First-principles data

Calculations on MoMnCdAl9 (P-6m2) with DFT-PBE yield an atomic volume of 16.6 A^3/atom.
With PBE+U, we obtain for BaScNiF7 (C2/c) an atomic volume of 14.4 A^3/atom.
With MACE-MPA-0 (machine-learned potential), we obtain for PtAgCuAl (Pmmm) (+0.5% uniaxial strain along [010]) an atomic volume of 14.6 A^3/atom.
With DFT (LDA), we obtain for AlBN2 (P-6m2) an atomic volume of 11.8 A^3/atom.
Calculations on Al6ScInN8 (R-3m) with PET-OMAD-S+D3(BJ) (machine-learned potential) yield an atomic volume of 9.0 A^3/atom.
Measurements on Sb8Te9 (R-3m) find a volume of 31.85 Å³/atom (293 K, diffraction). With PBE+D3(BJ), we obtain for Sb8Te9 (R-3m) an atomic volume of 31.3 A^3/atom.
Calculations on PbCdSnH2 (P3m1) with MACE-MPA-0 (machine-learned potential) yield an atomic volume of 19.9 A^3/atom.
With rVV10, we obtain for WMoBi2Cl2 (P-6m2) an atomic volume of 23.2 A^3/atom.